Computed values

| Formula | Space group | Functional | Lattice constant a [Å] | Lattice constant b [Å] | Lattice constant c [Å] | Cell angle β [degrees] | measured |
|---|---|---|---|---|---|---|---|
| monoclinic CaTe2O5 | P2_1/c | r2SCAN+D4 | 9.402 | 5.677 | 11.042 | 115.04 | - |
| CaFeSi2O6 | C2/c | MS2 | 9.692 | 8.789 | 5.196 | 106.25 | a = 9.845, b = 9.029, c = 5.245 Å (single crystal, 298 K, single-crystal X-ray diffraction, on the paper's own axes) |